Calculated properties

Compound; Symmetry; Case; expt.; Method; Remark; Atomic volume [Å^3/atom]
orthorhombic perovskite BaTiO3; -; -; volume 12.85 Å³/atom (diffraction); PBEsol+U; doubtful; 13
delta′-NbN; P63/mmc, no. 194; -; volume 10.55 Å³/atom (diffraction); DFT (LDA); -; 10
rhombohedral InGaSbBi; R3m, no. 160; -1.5% biaxial strain in the (10-10) plane; -; PET-MAD-S 1.6 (machine-learned potential); -; 33
Sr2SnTiO6; I4/m; -; -; DFT-PBE; -; 13
monoclinic NbVMoO8; Cm, no. 8; -1% uniaxial strain along [001]; -; DFT-PBEsol; -; 13
orthorhombic ordered W0.5Mo0.5S3; Amm2, no. 38; -; -; DFT (r2SCAN); -; 31
orthorhombic ordered Ta0.25Nb0.75O2; Cmmm, no. 65; -0.5% uniaxial strain along [001]; -; SevenNet-0 (machine-learned potential); -; 12
tetragonal ordered Rb0.5Na0.5PbCl3; P4/mmm, no. 123; at 6 GPa; -; DFT (LDA); -; 28